Ba2HfS4 (#139)
functional: r2SCAN+rVV10
mean atomic volume: 27.3 Å³ per atom

Na5SbO5 (#12)
functional: r²SCAN
mean atomic volume: 12.9 Å³ per atom

BaPa2O6 (#194)
functional: r²SCAN
mean atomic volume: 14.9 Å³ per atom

TiMo2C2 (Pbcn)
functional: r²SCAN
mean atomic volume: 11.6 Å³ per atom

BaCu2Si2 (#129)
functional: r²SCAN
mean atomic volume: 19.4 Å³ per atom

Sc5Si3 (I4/mcm)
functional: PBE
mean atomic volume: 19.6 Å³ per atom

scheelite-type SrMoO4 (#88)
functional: r2SCAN+U
mean atomic volume: 14.6 Å³ per atom
experimental value: volume 14.64 Å³/atom (298 K, diffraction)

SbAsO3 (Pna21)
functional: r²SCAN
mean atomic volume: 16.7 Å³ per atom
experimental value: SbAsO3 (P21/c): volume 16.33 Å³/atom (diffraction)

B2 GdMg
functional: PBE
mean atomic volume: 28.2 Å³ per atom
experimental value: volume 27.96 Å³/atom (diffraction)

NbTe2 (#166)
functional: r2SCAN+rVV10
mean atomic volume: 27.6 Å³ per atom
experimental value: NbTe2 (C2/m): volume 26.20 Å³/atom (diffraction)

Cu2ZnGeTe4 (I-4)
functional: HSEsol
mean atomic volume: 26.5 Å³ per atom

NiAlSi (P4/nmm), no spin
functional: r²SCAN
mean atomic volume: 13.8 Å³ per atom

Li3Cr3Te4I4 (#160)
functional: r²SCAN
mean atomic volume: 29.1 Å³ per atom

GaSiSe (#166)
functional: r2SCAN+rVV10
mean atomic volume: 23.2 Å³ per atom

CuSeO4 (#85)
functional: r²SCAN
mean atomic volume: 14.8 Å³ per atom

BeF2 (I-4)
functional: PBE
mean atomic volume: 19.9 Å³ per atom
experimental value: BeF2 (P6222): volume 12.43 Å³/atom (diffraction)

Sr2MnGe2O6N (#113)
functional: r²SCAN
mean atomic volume: 15.1 Å³ per atom

TaVO5 (#85)
functional: r²SCAN
mean atomic volume: 13.0 Å³ per atom
experimental value: TaVO5 (Pnma): volume 16.19 Å³/atom (diffraction)

BaPrCuTe3 (Cmcm)
functional: PBE
mean atomic volume: 33.4 Å³ per atom

U2V (P6/mmm)
functional: r²SCAN
mean atomic volume: 17.1 Å³ per atom

Eu2Rh2Ge (#71)
functional: PBE
mean atomic volume: 21.6 Å³ per atom

Li3TlO2 (#166)
functional: r2SCANh
mean atomic volume: 11.7 Å³ per atom

RbBiZrS4 (#26)
functional: r2SCAN+rVV10
mean atomic volume: 25.5 Å³ per atom

CsNaCdO2 (C2/c)
functional: r²SCAN
mean atomic volume: 18.9 Å³ per atom